DFT results

Hf2NbCN2 (P-3m1) by RPBE => density of states within about 0.2 eV of the Fermi level 0.306 states/eV per atom
ordered Sc$_{0.5}$In$_{0.5}$N (R3m) by DFT-PBEsol => electron effective mass 0.20 m_e
ω-Zr by DFT-r2SCAN (remark: without LO-TO splitting) => highest zone-center phonon 156 cm-1
ZnMg2N2 (P-3m1) by DFT-PBE => computed smallest direct gap 0.790 eV
Al1 Mo1 Ta1 Ti1 (P4mm) by DFT-PBEsol => resistivity at 300 K 30.3 μΩ cm
face-centered cubic Pd by DFT-r2SCAN => bulk modulus 185 GPa [measured: bulk modulus 180.8 GPa (fcc)]
Lu1 Pd2 Si2 (I4/mmm) by PET-OMAD-S (machine-learned potential) => bulk modulus 134 GPa
AuCu3-type YIn$_3$ (Pm-3m), -4.5% biaxial strain in the (001) plane by DFT-PBEsol (remark: doubtful) => mean Fermi velocity 6.445 10⁵ m/s
Cd1 Hg1 Te3 Zn1 (P3m1) by PET-OMAD-S (machine-learned potential) => volume 32.2 Å³/atom
ordered Mg$_{0.5}$Zn$_{0.5}$Te (R3m) by DFT-PBEsol (remark: without LO-TO splitting) => highest zone-center phonon 265 cm-1
Al5 Ru1 Ta2 (P4/mmm) by MACE-MPA-0 (machine-learned potential) => lowest optical phonon at the zone centre (negative if imaginary) -28.56 cm⁻¹
Co1 Li1 Se2 (R-3m) by DFT-PBEsol => volume 16.4 Å³/atom
hexagonal MgB$_2$, -0.5% uniaxial strain along [11-20] by DFT-r2SCAN => resistivity at 300 K 6.5 μΩ cm [measured: unstrained MgB2 (P6/mmm): resistivity 16 μΩ cm (single crystal, 270 K, approximate)]
wurtzite GaN (P6$_3$mc), at 6 GPa by DFT-r2SCAN => volume 11.1 Å³/atom [measured: GaN (P63mc) at ambient pressure: volume 11.52 Å³/atom (diffraction)]
AuCu I by DFT-PBEsol => resistivity times mean free path, ρλ (in the basal plane) 7.836 10⁻¹⁶ Ω m², resistivity times mean free path, ρλ (along c) 8.574 10⁻¹⁶ Ω m²
Al2 N1 P1 (R3m), -0.8% biaxial strain in the (0001) plane by PBE+D3(BJ) => volume 14.7 Å³/atom
GaAlN2 (R3m), +1% uniaxial strain along [1-100], other dimensions held by PET-OMAD-S+D3(BJ) (machine-learned potential) => energy relative to the unstrained cell 1.223 meV/atom, uniaxial stress, positive in tension 3.631 GPa
Bi2 Ca1 Mg2 (P-3m1), at 2 GPa by GLLB-SC => electron effective mass 0.31 m_e
Al3 N1 P2 (Imm2) by DFT (LDA) => shear modulus (Hill average) 62.43 GPa, Young's modulus (Hill average) 157.8 GPa, Poisson's ratio (Hill average) 0.264, Vickers hardness (empirical estimate) 9.427 GPa, longitudinal speed of sound in a polycrystal 8.488 km/s
rock-salt RbCl (Fm-3m), at 2 GPa by DFT-PBEsol => shear modulus (Hill average) 9.54 GPa, Young's modulus (Hill average) 25.53 GPa, elastic constant C11 63.41 GPa, elastic constant C12 7.74 GPa, elastic constant C44 3.73 GPa [measured: RbCl (Fm-3m) at ambient pressure: Young's modulus 19 GPa (polycrystal, 298 K); RbCl (NaCl structure, Fm-3m) at ambient pressure: C12 6.49 GPa (single crystal, 4.2 K, adiabatic); RbCl (cubic, Fm-3m) at ambient pressure: C44 4.68 GPa (single crystal, 300 K); RbCl (rock salt, Fm-3m) at ambient pressure: shear modulus 7.69 GPa (300 K, Hill average of single-crystal elastic constants, resonance); RbCl (rocksalt, Fm-3m) at ambient pressure: C11 36.4 GPa]
GaBAs2 (P-4m2), +2.4% biaxial strain in the (001) plane by MACE-MPA-0 (machine-learned potential) => volume 19.0 Å³/atom
rock-salt ZrN (Fm-3m), -2.25% biaxial strain in the (001) plane by DFT-PBEsol (remark: without LO-TO splitting) => highest zone-center phonon 566 cm-1
LiGaO2 (I41/amd) by DFT-PBEsol => lowest optical phonon at the zone centre (negative if imaginary) 170.2 cm⁻¹
rock-salt RbBr (Fm-3m) by rSCAN => computed band gap 4.83 eV [measured: band gap 7.4 eV (rocksalt)]